DFT results

InCa2 (space group I4/mmm); optB88-vdW (remark: doubtful: it includes the strain energy of another functional's geometry); structural energy difference relative to the P-62m form 47.50 meV/atom
InZn2Sb2 (space group I4/mmm), (110) plane strained biaxially by -2.4%; PET-MAD-S 1.6 (machine-learned potential); strain-induced change in total energy 2.216 meV/atom; ⟨σ∥⟩ (tension positive) -0.511 GPa
SnSi7C2Ge6 (space group R3m), (0001) plane strained biaxially by +1.6%; BEEF-vdW; strain-induced change in total energy 5.719 meV/atom; ⟨σ∥⟩ (tension positive) 2.866 GPa
triclinic niobium trisulphide; HSE06+D3; cell parameter a 4.949 Å; unit-cell edge length b 6.688 Å; c lattice constant 9.271 Å; crystal density 4.122 g cm⁻³; mean distance to the closest neighbouring atom 2.229 Å; shortest S–X distance (X in the first shell) 1.990 Å [measured: a = 4.963, b = 6.73, c = 9.144 Å (single crystal, single-crystal X-ray diffraction, on the paper's own axes), density = 4.143 g/cm³ (distorted ZrSe3 type)]
cubic perovskite barium metatitanate; PBEsol+U (remark: doubtful: it includes the strain energy of another functional's geometry); structural energy difference relative to the Amm2 form -16.80 meV/atom
SnGeSi10 (space group P3m1); SevenNet-0 (machine-learned potential); V/N 22 Å³/atom
Rh6WNb (space group P-3m1); PET-OMat-S (machine-learned potential); elastic constant C44 100.3 GPa; Hill-averaged Poisson ratio 0.293; polycrystalline P-wave velocity 5.747 km s⁻¹; polycrystalline transverse sound velocity 3.108 km s⁻¹; θD from the mean sound velocity 422.7 K
tetragonal zircon bismuth vanadium tetraoxide (space group I4_1/amd), +2.25% axial strain in the [001] direction; DFT (PBEsol); V/N 14 Å³/atom [measured: unstrained BiVO4 (I41/amd): volume = 14.63 Å³/atom (diffraction)]
C4H6O2Te2 (space group P-1); rVV10 (remark: doubtful); CBM effective mass 1.65 m0
InCuCoCr (space group P4/nmm); DFT (PBEsol); V/N 13 Å³/atom
C14 Co2Ta (space group P6_3/mmc); DFT (PBEsol); V/N 12 Å³/atom [measured: Co2Ta (Fd-3m): volume = 12.59 Å³/atom (diffraction)]
RuUB4 (space group Cmmm); r2SCAN meta-GGA; maximum first-shell U–neighbour separation r_max 3.120 Å
MnC18N5H16O4 (space group P-1), +4.5% axial strain in the [001] direction; r2SCAN meta-GGA; largest atomic spin magnetic moment 3.645 μB
ZrCu2Tl2Se4 (space group C2/m), (001) plane strained biaxially by +0.5%; DFT (PBEsol); V/N 23 Å³/atom
Cu2LaAsP (space group Cmcm); r2SCAN meta-GGA; formation energy from the elements -0.8 eV per atom
In2TeSe (space group P-6m2); BLYP+D3(BJ); formation energy from the elements -0.4 eV per atom
SnNi5S2 (space group I4/mmm), with the lattice vectors of Ni5GeS2; N12; density of electronic states g(E) within roughly 0.2 eV on either side of the Fermi level 0.578 states/eV per atom
Mg2ZnTi (space group P4/mmm); TM; V/N 17 Å³/atom
Ni4Pt (space group I4/mmm), ferromagnetic; r2SCAN meta-GGA; V/N 12 Å³/atom
Pt2Zr3S7Se3 (space group P3m1); GLLB-SC; theoretical electronic band gap 0.5 eV
PdTeSe (space group Pmn2_1); DFT-LDA; V/N 22 Å³/atom
Ag2Au4Y (space group I4/mmm); DFT (PBEsol); V/N 19 Å³/atom
MoHf6Si (space group Pm-3); PET-OMAD-S (machine-learned potential); Voigt–Reuss–Hill shear modulus 32.60 GPa; Young's modulus (Voigt–Reuss–Hill average) 89.47 GPa; elastic constant C11 181.7 GPa; elastic constant C12 84.44 GPa; elastic constant C44 24.81 GPa; Hill-averaged Poisson ratio 0.372
WPbCu6S8 (space group F-43m); r2SCAN meta-GGA; V/N 20 Å³/atom
BiRh2AsS2 (space group P2_1); TASK; theoretical lowest direct band-gap energy E_dir 1.177 eV
Cd3MgS2Se2 (space group R3m); r2SCAN meta-GGA; crystal density 5.762 g cm⁻³; mean distance to the closest neighbouring atom 2.737 Å; cell parameter a 3.901 Å; c lattice constant 38.28 Å; average nearest-neighbor distance at the 6-coordinate Cd site 2.781 Å
GeCl2F (space group I4/mmm); r2SCAN meta-GGA; V/N 24 Å³/atom
Sn3GeSi8 (space group Cm), -0.75% axial strain in the [001] direction; PET-OMat-S (machine-learned potential); V/N 26 Å³/atom
Ba4TeSI2 (space group Cmmm); DFT (PBEsol); V/N 38 Å³/atom
Sn3Si3C8 (space group R3m); DFT (PBEsol); formation energy from the elements 0.7 eV per atom
AlPdLa (space group C2/m); AM05; density of electronic states g(E) within roughly 0.2 eV on either side of the Fermi level 0.522 states/eV per atom
AgAuMn (space group I4mm); DFT-LDA; density of electronic states g(E) within roughly 0.2 eV on either side of the Fermi level 0.335 states/eV per atom; average electron speed at the Fermi level 7.218 10⁵ m/s; spin polarization ratio near the Fermi energy -10.47 %; largest atomic spin magnetic moment 3.580 μB